Simulation summary

Q: What does PET-MAD-S 1.6 (machine-learned potential) give for AuCuIn2Pb4 (P3m1) (remark: without LO-TO splitting)?
A: The highest Γ-point phonon frequency is 171 cm⁻¹.

Task: estimate the vdW-DF2 result for RbNCO (R3m) (on the lattice of KNCO) (remark: without LO-TO splitting).
Answer: highest Γ-point phonon frequency 2199 cm⁻¹

Q: What does PET-OMAD-S (machine-learned potential) give for Pb4MgS5 (I4) (remark: without LO-TO splitting)?
A: The highest Γ-point phonon frequency is 235 cm⁻¹.

Q: What does r2SCAN+D3(BJ) give for CO2 (carbon dioxide) (P4_2/mnm) (remark: without LO-TO splitting)?
A: The highest Γ-point phonon frequency is 2371 cm⁻¹.
In the lab, CO2 (alpha-CO2 (cubic), Pa-3) shows a highest zone-centre phonon of 2344 cm⁻¹ (film, 65 K, infrared transmission spectroscopy).

Q: What does PET-OMat-S (machine-learned potential) give for Ti3Fe2Pt (P4/mmm) (remark: without LO-TO splitting)?
A: The highest Γ-point phonon frequency is 322 cm⁻¹.

Task: estimate the PBEsol result for alpha-lithium nitride (biaxially strained by -2% in the (0001) plane) (remark: without LO-TO splitting).
Answer: highest Γ-point phonon frequency 671 cm⁻¹

Task: estimate the PET-OMAD-S (machine-learned potential) result for Ge2Sn2S3Se (R-3m) (remark: without LO-TO splitting).
Answer: highest Γ-point phonon frequency 234 cm⁻¹

Q: What does MACE-MPA-0 (machine-learned potential) give for V4FeIr5 (P4/mmm) (remark: without LO-TO splitting)?
A: The highest Γ-point phonon frequency is 273 cm⁻¹.

Q: What does PBEsol give for BeRuSi (I4mm) (remark: without LO-TO splitting)?
A: The highest Γ-point phonon frequency is 556 cm⁻¹.

Task: estimate the MACE-MPA-0 (machine-learned potential) result for CsPbInCl6 (P312) (remark: without LO-TO splitting).
Answer: highest Γ-point phonon frequency 252 cm⁻¹

Q: What does PET-MAD-S 1.6+D3(BJ) (machine-learned potential) give for C10Br8 (P2_1/c) (remark: without LO-TO splitting)?
A: The highest Γ-point phonon frequency is 1511 cm⁻¹.

Q: What does SevenNet-0 (machine-learned potential) give for ZrTi2NbN4 (R3m) (remark: without LO-TO splitting)?
A: The highest Γ-point phonon frequency is 560 cm⁻¹.

Q: What does PET-OMat-S (machine-learned potential) give for In4Al3N2As5 (R3m) (remark: without LO-TO splitting)?
A: The highest Γ-point phonon frequency is 687 cm⁻¹.

Task: estimate the r2SCAN+D3(BJ) result for C16H6S6 (C2/c) (at 1.5 GPa) (remark: without LO-TO splitting).
Answer: highest Γ-point phonon frequency 3258 cm⁻¹

Task: estimate the MACE-MPA-0 (machine-learned potential) result for CaTiN2O8 (P-3) (remark: without LO-TO splitting).
Answer: highest Γ-point phonon frequency 940 cm⁻¹

Q: What does PET-MAD-S 1.6 (machine-learned potential) give for Au5Cu3 (I4mm) (remark: without LO-TO splitting)?
A: The highest Γ-point phonon frequency is 190 cm⁻¹.

Q: What does PET-OMat-S (machine-learned potential) give for TaB3 (R-3m) (remark: without LO-TO splitting)?
A: The highest Γ-point phonon frequency is 885 cm⁻¹.

Task: estimate the MACE-MPA-0 (machine-learned potential) result for Mg2PtO4 (Cmmm) (remark: without LO-TO splitting).
Answer: highest Γ-point phonon frequency 558 cm⁻¹

Q: What does PET-MAD-S 1.6+D3(BJ) (machine-learned potential) give for RaSnH6 (R-3) (remark: without LO-TO splitting)?
A: The highest Γ-point phonon frequency is 1623 cm⁻¹.

Task: estimate the SevenNet-0 (machine-learned potential) result for BaHgCu2P2 (P-3m1) (remark: doubtful: it relaxed to a cell whose proportions differ from the given one's by over 8%; without LO-TO splitting).
Answer: highest Γ-point phonon frequency 213 cm⁻¹

Q: What does r2SCAN give for Pt2ZnGe2 (P-3m1) (remark: without LO-TO splitting)?
A: The highest Γ-point phonon frequency is 207 cm⁻¹.

Q: What does r2SCAN give for ScAgCd2 (Fm-3m) (remark: without LO-TO splitting)?
A: The highest Γ-point phonon frequency is 209 cm⁻¹.

Q: What does rVV10 give for C10H12As2O4 (P-1) (remark: without LO-TO splitting)?
A: The highest Γ-point phonon frequency is 3102 cm⁻¹.

Q: What does PET-OMat-S (machine-learned potential) give for In2GeF6 (C2/m) (remark: without LO-TO splitting)?
A: The highest Γ-point phonon frequency is 547 cm⁻¹.

Task: estimate the PET-OMat-S+D3(BJ) (machine-learned potential) result for As4S3Te3 (Cm) (remark: without LO-TO splitting).
Answer: highest Γ-point phonon frequency 300 cm⁻¹

Task: estimate the PET-OMat-S (machine-learned potential) result for SnNi4S4 (I-42m) (remark: without LO-TO splitting).
Answer: highest Γ-point phonon frequency 367 cm⁻¹

Q: What does HSE12s give for Fe3RhSi4 (R3) (remark: doubtful; without LO-TO splitting)?
A: The highest Γ-point phonon frequency is 406 cm⁻¹.

Task: estimate the r2SCAN result for EuSi2 (I41/amd) (remark: without LO-TO splitting).
Answer: highest Γ-point phonon frequency 460 cm⁻¹

Task: estimate the HSE06 result for Ba2SrTlO (P4/mmm) (remark: without LO-TO splitting).
Answer: highest Γ-point phonon frequency 240 cm⁻¹

Q: What does PET-OMat-S (machine-learned potential) give for Cd4Sn4Se7Te (Pmm2) (remark: without LO-TO splitting)?
A: The highest Γ-point phonon frequency is 170 cm⁻¹.

Task: estimate the AM05 result for SrAlBr6 (Fm-3m) (remark: without LO-TO splitting).
Answer: highest Γ-point phonon frequency 280 cm⁻¹

Task: estimate the MACE-MPA-0 (machine-learned potential) result for CsRbLi2Te2 (P4mm) (remark: without LO-TO splitting).
Answer: highest Γ-point phonon frequency 286 cm⁻¹